Simulation summary

* InGaAlP₃ (Imm2, No. 44): optB88-vdW (remark: doubtful: it includes the strain energy of another functional's geometry) formation energy -0.44 eV/atom
* Bi₂As₂Se₃Te₃ (Pm, No. 6): LDA (remark: doubtful: it includes the strain energy of another functional's geometry) formation energy -0.13 eV/atom
* Ti2Ga (P63/mmc): vdW-DF-C09 (remark: doubtful: it includes the strain energy of another functional's geometry) formation energy -0.43 eV/atom [lab value: formation enthalpy = -0.404 eV per atom (give or take 0.015, by high-temperature direct synthesis calorimetry)]
* TaNbWSe₄S₂ (Cm, No. 8): PBE+D3(BJ) formation energy -0.87 eV/atom
* LiCuHgI₄ (P222, No. 16): PBE+D3(BJ) formation energy -0.75 eV/atom
* CaZn₂As₂ (P3̄m1, No. 164): revPBE+D3(BJ) formation energy -0.62 eV/atom
* In₄Ga₄As₄BiSb₃ (R3m, No. 160): PBEsol formation energy -0.13 eV/atom
* In₄SbAs₃ (Cm, No. 8): PET-MAD-S 1.6 (machine-learned potential) formation energy -0.33 eV/atom